First-principles data

At the r²SCAN level, orthorhombic Ti$_{2}$PdZn$_{3}$ in Fmmm, #69 shows a field gradient Vzz (Pd) of 8.23 ×10²¹ V/m², a field gradient's asymmetry (Pd) of 0.06, a quadrupole coupling size (Pd) of 131 MHz and a highest NQR line (Pd) of 39.4 MHz.
According to HSE, tetragonal InPS$_{4}$ in I$\bar{4}$, #82 has a theoretical band gap of 3.49 eV. In the lab, it shows a band gap of 3.44 eV.
According to HSE, monoclinic CsTlNiBr$_{4}$ in P2$_{1}$/m, #11 has a theoretical least direct gap of 2.94 eV and a theoretical band gap with spin-orbit coupling of 2.87 eV.
According to r²SCAN, tetragonal YTiIr in P4/nmm, #129 has a volume of 20.9 Å³ per atom.